Calculated properties

Within PBEsol, CaSc3N (space group Pm-3m) is found to have a Poisson's ratio (Hill average) of 0.319, a longitudinal speed of sound in a polycrystal of 5.987 km/s, a transverse speed of sound in a polycrystal of 3.090 km/s and an elastic Debye temperature of 381.5 K.
W3S8O (space group Cmmm) (at 6 GPa) was studied in r2SCAN, where its longest distance from O to its first shell of neighbours equals 2.172 Å and its change in volume equals -6.297 %.
Sc4SiSe3 (space group I4/mmm) (+2% [100] uniaxial strain, lateral dimensions fixed) was studied in PET-OMAD-S (machine-learned potential), where its lowest optical phonon at the zone centre (negative if imaginary) equals 88.85 cm⁻¹.
InSbS3 (space group Cmc21) was studied in TASK, where its hole mass (harmonic mean over directions) equals 0.624 m_e.
Within PBEsol, manganese(II) telluride (space group Cmc21) is found to have a volume of 29 Å³/atom. In the lab, MnTe (P63/mmc) shows a volume of 25.70 Å³/atom (300 K, diffraction).
Within AM05, SiO2 (space group P6322) (+0.8% uniaxial strain along [0001]) is found to have a calculated band gap of 5.9 eV. Experiment gives unstrained SiO2 (amorphous, fused silica) a band gap of 9.0 eV (298 K).
chalcopyrite magnesium germanium diphosphide was studied in r2SCAN, where its density equals 3.000 g/cm³, its mean distance to the nearest neighbour equals 2.382 Å, its lattice constant a equals 5.757 Å, its lattice constant c equals 10.62 Å and its mean distance from the Mg site to its 4 nearest neighbours equals 2.536 Å. Measurements on MgGeP2 (sphalerite, F-43m) find a density of 2.92 g/cm³ (298 K, X-ray).
Within r²SCANh, Cs2AgTlCl5F (space group I4mm) is found to have a volume of 28 Å³/atom.
ordered Si0.5Ge0.5 (space group Fmmm) was studied in r²SCANh, where its calculated smallest direct gap equals 0.821 eV.
Pt2InZn (space group Pmmm) was studied in HSEsol+SOC (remark: doubtful), where its mean Fermi velocity equals 11.12 10⁵ m/s.
Within r2SCAN, Ba2AsTaO6 (space group Fm-3m) is found to have a volume of 14 Å³/atom.
AcF2I (space group P-3m1) (-1.6% uniaxial strain along [1-100]) was studied in rVV10, where its volume equals 24 Å³/atom.
Within SevenNet-0 (machine-learned potential), NaAgTe (space group F-43m) is found to have a lowest optical phonon at the zone centre (negative if imaginary) of 70.26 cm⁻¹.
GaAl2BN4 (space group I-4) was studied in HSE06+BSE, where its refractive index at 589 nm with excitons equals 2.292.
Within TM, ordered Sc0.5Ga0.5N (space group R3m) (remark: doubtful: the cell isn't fully relaxed) is found to have a formation energy of -1.0 eV/atom.
Within r2SCAN, ZnAl4As4S (space group R3m) ((0001) biaxial strain, ε = +1.6%) is found to have a lattice constant a of 4.051 Å, a lattice constant c of 48.19 Å, a density of 3.674 g/cm³, a mean distance to the nearest neighbour of 2.418 Å, a shortest distance from Al to its first shell of neighbours of 2.284 Å and a longest distance from Al to its first shell of neighbours of 2.473 Å.
CaPbCl4 (space group P4/mmm) was studied in PBEsol, where its hole mass (harmonic mean over directions) equals 1.134 m_e, its shear modulus (Hill average) equals 12.99 GPa, its Young's modulus (Hill average) equals 35.43 GPa, its elastic constant C11 equals 59.77 GPa and its elastic constant C12 equals 44.16 GPa.
Within PBEsol, CaCo2O6 (space group P-31m) (under uniaxial strain of +1.5% in the [11-20] direction) is found to have a lowest optical phonon at the zone centre (negative if imaginary) of 176.3 cm⁻¹.
ordered MgS0.2Te0.8 (space group R3m) was studied in PBEsol, where its lowest optical phonon at the zone centre (negative if imaginary) equals 25.23 cm⁻¹.
Li4SrSb2 (space group R-3m) was studied in BEEF-vdW, where its formation energy equals -0.8 eV/atom.
Y4PAsBiSb (space group P2/m) was studied in HSE06, where its bulk modulus equals 72 GPa.
Within rVV10, H2HgF4 (space group C2/m) is found to have a lowest optical phonon at the zone centre (negative if imaginary) of 78.51 cm⁻¹.
TiPt2 (space group Immm) was studied in r²SCAN+SOC, where its volume equals 15 Å³/atom.
ScTiPtGa (space group P4mm) was studied in PBEsol, where its elastic constant C13 equals 112.6 GPa, its elastic constant C33 equals 204.0 GPa, its elastic constant C44 equals 86.17 GPa, its Drude plasma energy (mean over directions) equals 3.622 eV, its Drude plasma energy (in the basal plane) equals 3.044 eV and its Drude plasma energy (along c) equals 4.563 eV.